Task: estimate the DFT-PBE result for YMgPb (I4/mmm).
Answer: density 6.63 g/cm³, energy above competing phases -78 meV/atom, cohesive energy 3.32 eV/atom and states at Fermi level 0.35 per eV per atom

Task: estimate the DFT-PBE result for intermetallic CrBe3 (#221).
Answer: formation energy -0.12 eV per atom

Task: estimate the HSE06 defect energies in mass action result for the 4H polytype of SiC containing 10^20.2 Al dopant atoms/cm³ after 2200 °C growth in a 10^−1 bar hydrogen ambient with anion share 1 followed by annealing at 1200 °C (remark: hydrogen from H2 or its compound with the anion, whichever gives it the lower chemical potential; in holes, at the solubility limit).
Answer: log10 of the doping limit per cm³ 19.38

Q: What does PBEsol give for Si: the Si(001) surface with 1 B, 1 Cl and 4 H added, structure 85102e?
A: The energy from the start is -3.95 eV.

Q: What does r2SCAN+rVV10 give for the (110) face of LiGaGe (lithium gallium germanide) (#216)?
A: The work function is 3.70 eV.

Task: estimate the PET-MAD result for the (11-21) face of intermetallic LuPtIn (#189).
Answer: adsorption energy of whole CH4 by a learned potential, which relaxed the structures -0.59 eV and energy of CH4's fragments side by side by a learned potential, which relaxed the structures -0.13 eV

Q: What does DD-r2SCANH with spin-orbit coupling give for BaY2Si3O10 (#11)?
A: The theoretical band gap is 8.45 eV.

Q: What does DFT-r2SCAN give for SrAlGeH (#156)?
A: The magnetic moment is 0.00 μB per atom.

Q: What does DFT-r2SCAN give for intermetallic La2Pt2Pb (#127)?
A: The density is 11.50 g/cm³, the energy above competing phases is -36 meV/atom, the cohesive energy is 5.56 eV/atom and the states at Fermi level is 0.46 per eV per atom.

Task: estimate the DFT-r2SCAN result for CuTcO4 (copper technetium oxide) (#215).
Answer: density 4.86 g/cm³, energy above competing phases 33 meV/atom and cohesive energy 4.84 eV/atom

Q: What does r2SCAN+rVV10 give for the (111) face of intermetallic LiMgPtSn (#216)?
A: The surface energy is 1.01 J/m².

Experiment gives UIr3 (Pm-3m) a band gap of 0 eV (AuCu3 type, a metal, no gap).
Task: estimate the DFT-r2SCAN result for intermetallic UIr3 (#221).
Answer: theoretical band gap 0.00 eV

Q: What does DFT-r2SCAN give for the (001) face of intermetallic NbPtAu (#107)?
A: The surface energy is 0.93 J/m².

Q: What does DFT (LDA) give for LaFeGe3 (I4mm)?
A: The magnetic moment is 0.00 μB per atom.

Task: estimate the DFT-r2SCAN result for Ag3RhCl6 (silver rhodium chloride) (#163).
Answer: formation energy -0.73 eV per atom

Q: What does r2SCAN+rVV10 give for ScO(OH) (#36)?
A: The static dielectric constant is 11.2.

Q: What does DFT-r2SCAN give for RbPmF4 (rubidium promethium fluoride) (#123)?
A: The formation energy is -3.97 eV per atom.

Q: What does r2SCAN+rVV10 give for ReSiN3 (P-3m1)?
A: The volume is 10.3 Å³ per atom.

Task: estimate the DFT-r2SCAN result for MoB2P4 (P63/mmc).
Answer: volume 13.6 Å³ per atom

In the lab, CaSn3 (Pm-3m) shows a formation enthalpy of -179.9 kJ/mol (powder, 298 K, experimental value quoted from Kubaschewski and Villa).
Task: estimate the r2SCAN+rVV10 result for intermetallic CaSn3 (#221).
Answer: formation energy -0.41 eV per atom

Q: What does DFT-r2SCAN give for Ba4RhPdAg2 (Pm)?
A: The volume is 32.6 Å³ per atom.

Task: estimate the DFT-r2SCAN result for SrAgSF (#73).
Answer: formation energy -2.28 eV per atom

Q: What does DFT-HSE06 give for ⅓ CN + ⅓ F + ⅓ P on the C face of 3C-SiC(111) at +2.5% strain?
A: The ionisation potential is 9.80 eV and the electron affinity is 7.74 eV.

As measured, LaCo2As2 (I4/mmm) has a net moment of 0.176 μB/atom (with 1.98 Co atoms per formula unit, at 10 K, from the magnetisation in a field, on a polycrystal).
Task: estimate the DFT-r2SCAN result for LaCo2As2 (lanthanum cobalt arsenide) (#139).
Answer: magnetic moment 0.40 μB per atom

Q: What does DFT-PBEsol give for SrBe2Si2O7 (#31)?
A: The theoretical band gap is 5.43 eV.

Task: estimate the the study of a defect (r2SCAN+rVV10, against HSE06's band edges) result for a S(Cl) center in vacancy-ordered double perovskite Cs2HfCl6.
Answer: defect's formation energy in mid-gap, under the growth that favours it 1.35 eV

Q: What does r2SCAN+rVV10 give for the (001) face of NbO2Br (#11)?
A: The semilocal ionisation energy is 7.40 eV and the semilocal electron affinity is 5.44 eV.

Q: What does r2SCAN give for Be/N co-doped BP (Be: 10^19 cm⁻³, N: 10^18.5 cm⁻³, growth temperature: 975 °C, anion share: 0.5)?
A: The log10 of the holes per cm³ is 18.78 and the supersaturation is 1.63 eV.

Task: estimate the r2SCAN+rVV10 result for Li2GeF6 (#162).
Answer: hole mass in the heaviest direction 22.86 mₑ, holes' distance to the next band at their edge 0.18 eV, electrons' least distance to the next band, among the states near their edge 5.00 eV and holes' least distance to the next band, among the states near their edge 0.00 eV

Task: estimate the LDA result for Zr on nitride planes Al·Al·Al·Al·Al·Al·Ga·Al·Al·Al·Al·Ga·Ga·Ga on GaN at −2.4% strain, In in channel plane 2 (remark: planes in order from the GaN).
Answer: mean barrier height 1.81 eV, least buckling of a nitride plane 0.58 Å, depth of the electron gas 3.47 Å and subband splitting 1.11 eV

Q: What does DFT-r2SCAN give for intermetallic WGa4 (#229)?
A: The volume is 20.0 Å³ per atom.

Task: estimate the r2SCAN+rVV10, against HSE06's band edges result for a Te(I) center in YMgI5 (yttrium magnesium iodide) (#10).
Answer: dopant acceptor level above the valence-band top 0.74 eV and defect's deepest level, from the nearer band edge 0.74 eV